Calculations on TaPt$_2$SSe$_5$ (P3m1) with TM (remark: doubtful: it includes the strain energy of another functional's geometry) yield a formation energy of -0.50 eV atom⁻¹.
With GGA-PBEsol, we obtain for BaMgOS (P6$_3$mc) a static dielectric constant κ of 9.7.
Calculations on NiAu2Sn2 (P-6m2) with PBEsol+DMFT yield a long-time d-shell moment in the paramagnet (maximum over sites) of 0.041 μB, a max. d-shell μ$_{inst}$ of 0.925 μB and a QP mass enhancement of 1.118.
Calculations on NiCo3 (Pm-3m) with DFT-LDA (remark: without LO-TO splitting) yield a highest optical phonon frequency at Γ of 268 cm⁻¹.
Calculations on Pb$_4$Se$_2$STe (Cmmm) with r²SCAN yield a highest Gamma-point phonon wavenumber of the calculated cell of 165.9 cm⁻¹.
Calculations on Cr$_3$Si (Pm-3n) (biaxially strained by -2% in the (111) plane) with r²SCAN (remark: doubtful) yield an elastic strain energy of 15.46 meV/atom.
With mBEEF, we obtain for Sr$_3$Si$_5$ (P-62m) a formation energy of -0.36 eV atom⁻¹.
With GGA-PBEsol, we obtain for In$_2$ZrCl$_6$ (P-3m1) a formation energy of -1.43 eV atom⁻¹.
Calculations on Ga$_2$Al$_2$P$_3$Sb (R3m) (under +4.5% shear between [0001] and [1-100]) with GFN1-xTB (tight binding) (remark: without LO-TO splitting) yield a highest optical phonon frequency at Γ of 452 cm⁻¹.
With r²SCAN, we obtain for RhPdO2 (R-3m) (-3% uniaxial strain along [11-20], other dimensions held) a mean nearest-neighbour distance of 1.990 angstrom, a minimum first-shell coordination distance d$_{min}$ of O of 1.983 angstrom and a longest O–X distance (X = first-shell neighbor) of 2.017 angstrom.
With GGA-PBEsol, we obtain for ferroelectric LiTaO$_3$ (biaxially strained by +1.5% in the (0001) plane) a calculated direct gap E$_g$,dir of 3.674 eV. Experiment gives unstrained LiTaO3 (R3c) a smallest direct gap of 4.9 eV (298 K).
Calculations on Mg2Zn4Se4STe (P1) with r²SCAN yield a wavenumber of the lowest-lying optical phonon at the Brillouin zone centre (negative if imaginary) of 56.47 cm⁻¹, a mean electronic dielectric constant ε$_∞$ of 5.660 and a n$_∞$ (orientational average) of 2.379.
Calculations on Hf$_2$GaN (P6$_3$/mmc) with r²SCAN yield a lattice constant a of 3.205 angstrom, a c of 13.83 angstrom, a density ρ of 11.90 g cm⁻³, a mean nearest-neighbour distance of 2.398 angstrom, a minimum first-shell coordination distance d$_{min}$ of Hf of 2.240 angstrom and a longest Hf–X distance (X = first-shell neighbor) of 2.240 angstrom.
Calculations on Ba2Al2O5 (C2/m) with r²SCAN yield a wavenumber of the lowest-lying optical phonon at the Brillouin zone centre (negative if imaginary) of 71.08 cm⁻¹, a directionally averaged lattice thermal conductivity κ$_L$ at 300 K of 3.757 W m-1 K-1 and a direction-averaged lattice contribution to the thermal conductivity at 300 K with every element isotopically pure of 3.764 W m-1 K-1.
With GGA-PBEsol, we obtain for hexagonal Be$_3$N$_2$ a mean atomic volume of 6.8 Å³/atom. As measured, Be3N2 (Ia-3) has a volume of 6.75 Å³/atom (diffraction).
With PET-OMat-S (machine-learned potential), we obtain for Hf$_4$PbSiAs$_6$ (I-42m) a wavenumber of the lowest-lying optical phonon at the Brillouin zone centre (negative if imaginary) of 54.74 cm⁻¹.
Calculations on BaI$_2$ (P-62m) with r²SCAN yield a wavenumber of the lowest-lying optical phonon at the Brillouin zone centre (negative if imaginary) of 31.50 cm⁻¹, a mean electronic dielectric constant ε$_∞$ of 4.050, a n$_∞$ (orientational average) of 2.013 and a birefringence n$_∥$ − n$_⊥$ relative to the optic axis of -0.029.
Calculations on Ca$_2$Sn$_3$O$_8$ (C2/m) (+2% [010] uniaxial strain) with GGA-PBEsol yield a static dielectric constant κ of 9.9.
With PET-OMAD-S+D3(BJ) (machine-learned potential), we obtain for C$_2$HgN$_2$ (I-42d) (at a pressure of 2 GPa) a mean atomic volume of 17.2 Å³/atom. In experiments on C2HgN2 (I-42d) at ambient pressure, the volume is 20.90 Å³/atom (diffraction).
With GGA-PBEsol, we obtain for ZrNi$_5$ (Cmmm) (using the TiNi$_5$ cell parameters) (remark: without LO-TO splitting) a highest optical phonon frequency at Γ of 308 cm⁻¹.
With HSE, we obtain for KS$_8$ (I-4m2) a calculated energy band gap of 0.00 eV.
With rVV10, we obtain for NiCuAl$_2$ (I-4m2) a formation energy of -0.37 eV atom⁻¹.
Calculations on MgGeSb$_2$ (I-42d) with AM05 yield a mean atomic volume of 31.5 Å³/atom.
With r²SCAN, we obtain for CsPbBr$_3$ (R-3c) (biaxially strained by +3% in the (0001) plane) an elastic strain energy of 6.820 meV/atom and an average in-plane normal stress (+ tensile, − compressive) of 0.897 GPa.